DFT results

crystal; space group; functional; remark; formation energy per atom [eV per atom]; experiment
GeSb2Se2Te2; R-3m; DFT-PBEsol; -; -0.07; -
NbW3Se2S6; Pm; r2SCAN+D3(BJ); -; -0.82; -
Ti2TaRu3; Cmmm; PET-OMAD-S (machine-learned potential); -; -0.61; -
SnPb2Si3Ge6; P31m; DFT-PBEsol; -; 0.22; -
InBP2; R3m; DFT-PBEsol; -; 0.15; -
BN; F-43m; MACE-MPA-0 (machine-learned potential); -; -1.27; formation enthalpy -266.9 kJ/mol (powder, 298.15 K, fluorine bomb calorimetry)
TiSe; P63/mmc; rev-vdW-DF2; doubtful: it includes the strain energy of another functional's geometry; -1.15; TiSe (phase not stated): formation enthalpy -222 kJ/mol (298.15 K, provisional value, uncertainty 42 kJ/mol, phase homogeneity range uncertain, calorimetry)
BiSbSe2I2; P21/m; PBE+D4; doubtful: it includes the strain energy of another functional's geometry; -0.54; -